Simulation summary

* Sr$_{3}$Ge$_{2}$Sb$_{4}$ (space group P2$_{1}$/c): HSE06 calculated E$_{g}$^dir 0.95 eV
* MgSi(BO$_{3}$)$_{2}$ (space group R$\bar{3}$): HSE06 calculated E$_{g}$^dir 8.05 eV
* Ag$_{2}$CuReO$_{4}$Te (space group P2$_{1}$2$_{1}$2$_{1}$): HSE06 calculated E$_{g}$^dir 2.45 eV, calculated band gap including spin-orbit coupling 2.37 eV
* Bi$_{12}$HfO$_{20}$ (space group I23): HSE06 calculated E$_{g}$^dir 3.89 eV
* K4ZnSe3 (space group P21/m): r²SCAN+rVV10 calculated E$_{g}$^dir 2.37 eV
* Ni$_{3}$In$_{2}$Si$_{3}$O$_{12}$ (space group Pnma): HSE06 calculated E$_{g}$^dir 4.60 eV
* CsTlTe2 (space group C2/c): HSE06 calculated E$_{g}$^dir 1.40 eV
* CuSc3SiS7 (space group R-3): HSE06 calculated E$_{g}$^dir 2.32 eV
* Ba2Ca(O2)3 (space group C2/c): HSE06 calculated E$_{g}$^dir 3.89 eV, calculated band gap including spin-orbit coupling 3.89 eV
* Gd3SbO7 (space group Cmcm): HSE06 calculated E$_{g}$^dir 4.94 eV
* LiNbO2 (space group P63/mmc): HSE06 calculated E$_{g}$^dir 2.53 eV, calculated band gap including spin-orbit coupling 2.45 eV
* LiMg5NbO8 (space group Immm): HSE06 calculated E$_{g}$^dir 5.46 eV, mass per unit volume 3.77 g cm⁻³, formation energy ΔE$_{cp}$ relative to the most competing phases 70 meV atom⁻¹
* Mg$_{2}$AlO$_{2}$(BO$_{3}$) (space group Pbam): HSE06 calculated E$_{g}$^dir 7.30 eV
* Cu$_{2}$ThTi$_{2}$O$_{7}$ (space group Cmcm): HSE06 calculated E$_{g}$^dir 1.88 eV, calculated band gap including spin-orbit coupling 1.88 eV, mass per unit volume 6.29 g cm⁻³, formation energy ΔE$_{cp}$ relative to the most competing phases 50 meV atom⁻¹
* RbSnGeSiP$_{3}$ (space group I4/m): HSE06 calculated E$_{g}$^dir 1.85 eV
* BiRhO3 (space group I4/m): HSE06 calculated E$_{g}$^dir 1.52 eV
* ilmenite-type magnesium metastannate, no spin: HSE06 calculated E$_{g}$^dir 4.82 eV, mass per unit volume 5.64 g cm⁻³
* K$_{15}$In$_{7}$Ir$_{8}$O$_{30}$ (space group C2/m): HSE06 calculated E$_{g}$^dir 2.87 eV, calculated band gap including spin-orbit coupling 2.63 eV
* SrHfAsN (space group P4/nmm): HSE06 calculated E$_{g}$^dir 0.54 eV, calculated band gap including spin-orbit coupling 0.41 eV
* KIn$_{3}$Ga$_{2}$O$_{8}$ (space group R$\bar{3}$m): HSE06 calculated E$_{g}$^dir 3.41 eV
* K$_{2}$ZrO$_{2}$(O$_{2}$) (space group P$\bar{1}$): HSE06 calculated E$_{g}$^dir 5.39 eV
* Li$_{6}$Ba$_{2}$SrTe$_{6}$ (space group R$\bar{3}$): r²SCAN+rVV10 calculated E$_{g}$^dir 2.92 eV
* YBiO3 (space group R3c): r2SCAN calculated E$_{g}$^dir 3.84 eV; vs experimental value: YBiO3 (defective fluorite-type cubic, Fm-3m): smallest direct gap = 3.6 eV (film, spectroscopic ellipsometry and optical transmission)
* Y$_{4}$O$_{5}$Se (space group P$\bar{3}$m1): HSE06 calculated E$_{g}$^dir 3.50 eV, calculated band gap including spin-orbit coupling 3.10 eV
* PbTiO$_{4}$ (space group Pca2$_{1}$): HSE06 calculated E$_{g}$^dir 2.49 eV, calculated band gap including spin-orbit coupling 2.51 eV
* ZnGaPS (space group Pmn2$_{1}$): HSE06 calculated E$_{g}$^dir 2.85 eV, calculated band gap including spin-orbit coupling 2.84 eV
* Ca$_{2}$CdO$_{3}$ (space group Fddd): HSE06 calculated E$_{g}$^dir 4.07 eV, calculated band gap including spin-orbit coupling 3.98 eV
* SrO (space group P63/mmc): HSE06 calculated E$_{g}$^dir 4.88 eV, calculated band gap including spin-orbit coupling 4.76 eV, mass per unit volume 5.02 g cm⁻³, formation energy ΔE$_{cp}$ relative to the most competing phases 33 meV atom⁻¹; vs experimental value: SrO (Fm-3m): band gap = 5.7 eV; SrO (NaCl type, Fm-3m): smallest direct gap = 5.79 eV (single crystal, 2 K, direct gap at X point); SrO (rock-salt, Fm-3m): density = 5.1 g/cm³
* Cd8Be3O11 (space group Cc): HSE06 calculated E$_{g}$^dir 1.98 eV
* CsAl7O2N6 (space group I-4m2): HSE06 calculated E$_{g}$^dir 4.62 eV
* HfAl4C4 (space group P-3m1): HSE06 calculated E$_{g}$^dir 1.38 eV, calculated band gap including spin-orbit coupling 0.48 eV, mass per unit volume 5.30 g cm⁻³, formation energy ΔE$_{cp}$ relative to the most competing phases 17 meV atom⁻¹
* scandium fluoride (space group Pnma): HSE06 calculated E$_{g}$^dir 8.38 eV